First-principles data

BeBr$_{2}$ (beryllium bromide) in Ibam | r2SCAN+rVV10 | cell volume per atom: 26.2 Å³ per atom; vs expt.: volume 26.77 Å³/atom (diffraction)